DFT results

rhombohedral rubidium tantalate [R3m] by r2SCAN+D3(BJ)-ATM => volume 13 Å³ per atom [observed: RbTaO3 (C2/m): volume = 16.53 Å³/atom (diffraction)]
cubic ordered Zr₀.₅Ti₀.₅Ir₂ [F4̄3m], at 15 GPa by BLYP => density of states within about 0.2 eV of the Fermi level 1.046 states/eV per atom
trigonal FeCoPd [P3m1] by PBE => formation energy 0.1 eV per atom
MoAg [Cmmm], +2% uniaxial strain along [001], other dimensions held by PBE => lowest optical phonon at the zone centre (negative if imaginary) 59.95 cm⁻¹
LaB6 [Pm-3m], at 6 GPa by WC => theoretical band gap 0.0 eV
trigonal Al₃Pt₂ [P3̄m1] by r2SCAN+rVV10 => theoretical band gap 0.0 eV
trigonal HfZrTiTe₆ [P3m1], -0.75% biaxial strain in the (0001) plane by PBE+D3(BJ) => theoretical band gap 0.0 eV
orthorhombic MnFePtNi [Pmm2], +3% biaxial strain in the (010) plane by RPBE (remark: doubtful) => density of states within about 0.4 eV of the Fermi level 0.900 states/eV per atom, largest spin moment on one atom 3.657 μB
Ga2SeS, sheet, +2% biaxial strain in its plane by PBE => mean distance to the nearest neighbour 2.415 Å, height between the outermost atoms 4.850 Å, shortest distance from Se to its first shell of neighbours 2.500 Å, longest distance from Se to its first shell of neighbours 2.514 Å
tetragonal Pb₂HfSnO₆ [P4/mmm] by r²SCAN => volume 14 Å³ per atom
hexagonal W₃AlC₂ [P6₃/mmc] by PBEsol => volume 12 Å³ per atom
InGaSe₃, freestanding sheet, +2% uniaxial strain in its plane, at right angles to a shortest lattice vector by LDA => theoretical smallest direct gap 0.268 eV
hexagonal ordered Ta₀.₂Nb₀.₈C [P6̄m2] by PET-OMAD-S (machine-learned potential) => bulk modulus 263 GPa
niobium disulfide, freestanding sheet by LDA => density of states within about 0.2 eV of the Fermi level 0.844 states/eV per atom, mean in-plane Young's modulus of the sheet 93.73 N/m
rhombohedral TiVO₃ [R3c] by PBE => largest spin moment on one atom 1.809 μB
rhombohedral Li₃Fe₃NbO₈ [R3̄m] by PBE (remark: doubtful) => spin polarisation near the Fermi level -76.28 %
hcp palladium [P6₃/mmc] by PBEsol (remark: without LO-TO splitting) => highest zone-center phonon frequency 224 cm⁻¹
monoclinic CuGaSeTe [Cc], +2% biaxial strain in the (100) plane by PET-OMAD-S (machine-learned potential) => energy relative to the unstrained cell 6.854 meV/atom, mean in-plane stress, positive in tension 2.222 GPa
rhombohedral KNiP₃O₉ [R3], +1.5% biaxial strain in the (11-20) plane by PBE => lattice constant c 7.192 Å, density 2.551 g/cm³, mean distance to the nearest neighbour 1.662 Å, shortest distance from P to its first shell of neighbours 1.501 Å, longest distance from P to its first shell of neighbours 1.639 Å, strain normal to the (11-20) plane -0.670 % [observed: unstrained KNiP3O9 (R3): a = 10.09, c = 6.975 Å]
tetragonal copper(I) sulfide [P4₃2₁2] by r²SCAN => lowest optical phonon at the zone centre (negative if imaginary) 51.33 cm⁻¹
cubic CsBiO₃ [Pm3̄m], -2.4% uniaxial strain along [001], other dimensions held by PBEsol => energy relative to the unstrained cell 6.292 meV/atom, uniaxial stress, positive in tension -5.218 GPa
MoReTe₄, freestanding sheet by MACE-MPA-0 (machine-learned potential) => formation energy -0.1 eV per atom
trigonal ScCu₂GaO₄ [P3̄m1] by PBE => formation energy -1.8 eV per atom
rock-salt magnesium oxide, -0.75% uniaxial strain along [110] by PBE => mean electron effective mass 0.34 electron masses